First-principles data

ZrAuCu, (100) film, about 8 Å thick by DFT-r2SCAN → calculated bandgap 0.00 eV
Cs₂VOF₅ (#107) by DFT-PBEsol → calculated bandgap 2.96 eV
YNbO₄ (#13), (010) facet, film 5.4 angstroms in thickness by HSEsol → calculated bandgap 5.54 eV; vs experiment: bulk YNbO4 (monoclinic fergusonite, C2/c): band gap 4.55 eV (powder, UV-vis diffuse reflectance)
NaAg₁₁Sb₄O₁₆ (#3) by GW (G0W0@r2SCAN) → calculated bandgap 1.12 eV
BaPd₂SnSb (#11), (010) facet, film 9.3 angstroms in thickness by HISS → calculated bandgap 0.00 eV
CePtIn (P-62m), (10-10) surface, 13.0 Å film by DFT-HSE06 → calculated bandgap 0.00 eV; vs experiment: bulk CePtIn (P-62m): band gap 0 eV (a metal, no gap)
TaNi₃ (#166) by DFT-HSE06 → calculated bandgap 0.00 eV
phenacite-type Ge₃N₄, (101̄0) facet, film 13.9 angstroms in thickness by DFT-r2SCAN → calculated bandgap 1.54 eV